DFT results

At the r2SCAN, averaged at 300 K level, half-Heusler SnPdZr shows a mean hole effective mass mh* of 0.76 mₑ. At the r2SCAN, for the best-conducting or the mean polarisation level, AlGaAu [F-43m, no. 216] shows a ħω_p of the lowest plasmon (most conductive polarisation or polarisation average) of 15.05 eV. According to DFT (r2SCAN), SrGe2OF4 [I4/mmm, no. 139] has a magnetic moment per atom of 0.00 μB per atom. At the DFT (r2SCAN) level, ReRbO4 [I4_1/amd, no. 141] shows a static dielectric constant κ of 4.0. According to DFT (r2SCAN), CuGe2P2 [I41/amd] has a density of 4.63 g cm⁻³, an energy above the lowest-energy combination of other phases of 50 meV atom⁻¹, a cohesive energy per atom of 3.75 eV/atom and a N(EF) of 0.32 per eV per atom. At the r2SCAN, averaged at 300 K level, LaFeAsO [P4/nmm] shows a mean hole effective mass mh* of 0.81 mₑ. According to r2SCAN+rVV10 with independent particles and HSE06's gap, at long wavelengths, Rb3NO2Br2 [P1, no. 1] (gap: HSE06, wavelength: 589, thickness: 500) has a static refractive index in the independent-particle approximation of 1.54 and an independent-particle birefringence Δn in the long-wavelength limit of 0.097. At the DFT (r2SCAN) level, NaGeAs [P63mc] shows a formation energy from the elements of -0.36 eV/atom. As measured, Mn3As2 (C2/m) has a saturation moment per atom of 0.1938 μB (magnetometry). At the DFT (r2SCAN) level, Mn3As2 [P-3m1, no. 164] shows a magnetic moment per atom of 0.00 μB per atom. According to DFT (r2SCAN), SnZn2S3 [Pnma, no. 62] has a magnetic moment per atom of 0.00 μB per atom. According to DFT (r2SCAN), delafossite GaCuO2 [R-3m, no. 166] has a formation energy from the elements of -1.51 eV/atom. According to r2SCAN+rVV10, CeNH [P4/nmm, no. 129] has a cell volume per atom of 14.2 Å^3/atom. According to r2SCAN+rVV10, SnNa4Sb3 [Pmm2, no. 25] has a cell volume per atom of 25.9 Å^3/atom. At the DFT (r2SCAN) level, NiCoSiP [Pmc2_1, no. 26] shows a magnetic moment per atom of 0.00 μB per atom. At the DFT (r2SCAN) level, IrZn [P-6m2] shows a formation energy from the elements of -0.22 eV/atom. According to PBEsol, harmonic, WRbN2 [Fd-3m, no. 227] has a minimum PBEsol ω_opt at Γ (< 0 if imaginary) of -82 1/cm, a highest Γ-point phonon frequency without LO-TO splitting (PBEsol) of 1067 1/cm, a PBEsol frequency of the softest cell-doubling mode (negative values denote imaginary modes) of -93 1/cm, a largest imaginary phonon frequency from PBEsol (shown as negative, 0 if none) of -93 1/cm and a maximum lattice vibrational frequency at the PBEsol level of 1067 1/cm. At the r2SCAN+rVV10 level, AuCdSeCl [C2/m, no. 12] shows a magnetic moment per atom of 0.00 μB per atom. According to DFT (r2SCAN), Sr3Hf3O6(BO3)2 [P-62m] has a formation energy from the elements of -3.39 eV/atom. At the time-dependent LDA level, calcite-type AlBO3 shows an energy loss at the strongest EEL peak by time-dependent density functional theory of 27.7 eV. At the DD-r2SCANH with spin-orbit coupling level, AgMoO2(AsO4) [P21/c] shows a computed band gap of 3.81 eV. When GaNi2Sc (Fm-3m) is measured, the volume is 13.67 Å³/atom (diffraction). At the DFT (r2SCAN) level, GaNi2Sc [Fm-3m, no. 225] shows a cell volume per atom of 13.4 Å^3/atom. At the DFT (r2SCAN) level, Ca3Na2I8 [R-3m, no. 166] shows a formation energy from the elements of -1.73 eV/atom. According to DFT (r2SCAN), Ca3ZnN4 [P4/mmm] has a maximum local magnetic moment of 0.25 Bohr magnetons, a Js of 0.00 T, a Fermi-level spin polarization magnitude of 0.0 % and a ferromagnetic stabilization energy relative to the lowest competing magnetic order of -44.7 meV per magnetic atom. At the r2SCAN+rVV10 level, CaZn2As2 [P-3m1] shows a magnetic moment per atom of 0.00 μB per atom. At the hybrid DFT (HSE06) level, PtBaH4 [Immm, no. 71] shows a computed band gap of 2.85 eV. According to r2SCAN+rVV10, suredaite (SnPbS3) has a largest principal effective mass of holes of 2.17 mₑ, a vertical energy spacing from the valence band edge to the next band below of 0.37 eV, a minimum energy separation to the next conduction band for states near the CBM of 0.00 eV, a minimum VB1–VB2 splitting over states near the VBM of 0.00 eV, a magnitude of the exchange splitting of the conduction band edge of 0.00 eV and a depth of the highest opposite-spin valence state below the valence band maximum of 0.00 eV. At the r2SCAN+rVV10 level, BiPbTe4 [P-3m1, no. 164] shows a cell volume per atom of 34.3 Å^3/atom. According to DFT (r2SCAN), BiNdBa2O6 [C2/m, no. 12] (remark: 4f moments left out) has a magnetic moment per atom of 0.00 μB per atom. According to r2SCAN+rVV10, Pd2TlSe3 [P-3m1, no. 164] has a density of 8.04 g cm⁻³, an energy above the lowest-energy combination of other phases of -49 meV atom⁻¹ and a cohesive energy per atom of 3.67 eV/atom. At the DFT (r2SCAN) level, KTlC4N4 [Cmmm, no. 65] shows a formation energy from the elements of 0.39 eV/atom. According to r2SCAN+rVV10, SnCsI2Cl [Pnma, no. 62] has a formation energy from the elements of -1.27 eV/atom. According to r2SCAN+rVV10, from the optical spectrum, Zr2HfThN4 [R3m, no. 160] has a free-carrier plasma frequency ωp of 5.59 eV.